Calculated properties

tetragonal AlPdRh2 (space group I4/mmm) / r2SCAN / product of resistivity and electron mean free path in the ab plane: 8.316 10⁻¹⁶ Ω m² / c-axis resistivity–mean free path product: 12.36 10⁻¹⁶ Ω m²
orthorhombic Al2BiLaO6 (space group Imm2) / TASK (remark: doubtful) / harmonic mean of the directional hole effective masses: 1.402 m_0
monoclinic BiSb3Te6 (space group Pm) / HSE06+D3(BJ) / E_f: -0.2 eV/atom
rhombohedral calcium hafnium oxide (CaHfO3) (space group R-3c) / DD-RSH-CAM / calculated minimum direct energy gap: 7.155 eV
tetragonal InCu2CaS4 (space group I-42m) / PBEsol / bulk elastic modulus: 67 GPa
trigonal InAu9Sb2 (space group P-3m1) / PBEsol (remark: doubtful) / density of states within about 0.4 eV of the Fermi energy: 0.317 states/eV per atom
trigonal MoVP2 (space group P-3m1) / MACE-MPA-0 (machine-learned potential) / E_f: -0.7 eV/atom
rhombohedral VSr3AsO8 (space group R3m) / RPA@r2SCAN / E_f: -2.8 eV/atom
monoclinic In2CdGeSb3As (space group Cm) / PBEsol / bulk elastic modulus: 48 GPa
hexagonal Al2Ni4ZrHf (space group P-6m2) / HSE12s+SOC / calculated band gap E_g: 0.0 eV
Ba2TlIO6 (space group R-3) / MACE-MPA-0 (machine-learned potential) / bulk elastic modulus: 71 GPa
CsPbIrH6 (space group P3m1) / r2SCAN / CBM effective mass: 0.96 m_0
trigonal carborundum (SiC) (space group P3m1), -1.5% biaxial strain in the (11-20) plane / GW (G₀W₀@HSE06) / calculated band gap E_g: 2.9 eV; vs experimental value: unstrained SiC (phase not stated): band gap = 3.0 eV (indirect)
triclinic SnTiNb2S8 (space group P-1) / r2SCAN+D3(BJ) / density of states within about 0.4 eV of the Fermi energy: 0.422 states/eV per atom
rhombohedral Sc2BiLaO6 (space group R3) / PBEsol / θ_D^el: 436.2 K
AuO2F6 (space group P-1), at 1 GPa / r2SCAN+D3(BJ)-ATM / volume per atom: 13 Å³/atom; vs experimental value: AuO2F6 (P-1) at ambient pressure: volume = 13.06 Å³/atom (diffraction)
tetragonal Cd4CsAs3 (space group P4/mmm) / evGW0@r2SCAN / calculated band gap E_g: 0.7 eV
MgCd3SSe3 (space group R3m) / PBEsol / CBM effective mass: 0.10 m_0
orthorhombic SnHfO4 (space group Cmmm), at 3 GPa / PET-MAD-S 1.6 (machine-learned potential) / lowest zone-centre optic mode frequency (negative when imaginary): 109.8 cm^-1 / κ_l,avg (300 K): 32.31 W/(m·K) / mean κ_lat of the monoisotopic crystal at room temperature: 32.95 W/(m·K)
orthorhombic Ag5Cr (space group Cmmm) / HSE06 / density of states within about 0.4 eV of the Fermi energy: 0.224 states/eV per atom / largest on-site spin moment: 4.285 μB
monoclinic In2CuAg3 (space group Pm) / HSE06 / E_f: 0.0 eV/atom
hexagonal VSTe (space group P-6m2) / LDA (VWN) / net magnetization: 0.2 μB/atom
CsRbLi2Zn2O4 (space group C222), -1% uniaxial strain along [001] / PBEsol / ε_s: 15
tetragonal NiPtIr2 (space group I-4m2), on the lattice of Ir2CoNi / PBEsol / net magnetization: 0.0 μB/atom
orthorhombic Ge2SiC (space group Pmm2), +3% biaxial strain in the (001) plane, other dimensions held / r2SCAN (remark: doubtful: the k-mesh, or the interpolation on it, may be too coarse) / average nearest-neighbour interatomic distance: 2.108 Å / shortest Si–X distance (X in the first shell): 1.933 Å / longest Si–neighbour distance in the first coordination sphere: 1.933 Å
monoclinic BiAg5Ba2S6 (space group C2/m) / BEEF-vdW / harmonic mean of the directional hole effective masses: 1.249 m_0
tetragonal MnSr2SeO6 (space group I4/m), on the lattice of Sr2MnTeO6 / r2SCAN / lowest zone-centre optic mode frequency (negative when imaginary): -454.6 cm^-1
tetragonal Rh2BaGeAs (space group I4mm) / r2SCAN+SOC / density of states within about 0.2 eV of the Fermi energy: 0.428 states/eV per atom
tetragonal Al2PdHf (space group P4/mmm), on the lattice of HfPdGa2 / SevenNet-0 (machine-learned potential) / lowest zone-centre optic mode frequency (negative when imaginary): 77.94 cm^-1
tetragonal In2Ni (space group P4/mmm) / HSE06 / volume per atom: 20 Å³/atom
trigonal Li3Ca2 (space group P-3m1) / HSE06 / E_f: 0.1 eV/atom
zinc-blende beryllium monoxide, at 8 GPa / r2SCAN / κ_l,avg (300 K): 499.7 W/(m·K) / mean κ_lat of the monoisotopic crystal at room temperature: 514.1 W/(m·K); vs experimental value: BeO (wurtzite, P63mc) at ambient pressure: thermal conductivity = 250 W/(m K) (ceramic)